DFT results

According to optPBE-vdW, MnCu₂SiS₃Se [Cm, No. 8] has a volume of 19.7 Å³ per atom. At the SevenNet-l3i5 (machine-learned potential) level, AgAuEu [C2/m, No. 12] shows a volume of 24.6 Å³ per atom. According to r2SCAN, HgSe [P6₃/mmc, No. 194] has a volume of 29.3 Å³ per atom. Measurements on HgSe (F-43m) find a volume of 28.15 Å³/atom (diffraction). According to PBEsol, Ga₃Ni₃RuTi [Amm2, No. 38] has a volume of 12.6 Å³ per atom. At the HSE06 level, Zn₂Ca₃As₄ [C2/m, No. 12] shows a volume of 22.5 Å³ per atom. At the N12 level, delta-Al₃Pd₂ [P-3m1, No. 164] shows a volume of 15.7 Å³ per atom. According to r2SCAN, La₄Sr₄Sb₃As [Amm2, No. 38] has a volume of 34.0 Å³ per atom. At the PET-OMAD-S (machine-learned potential) level, Ag₄SrSb₄ [I4/m, No. 87] shows a volume of 25.0 Å³ per atom.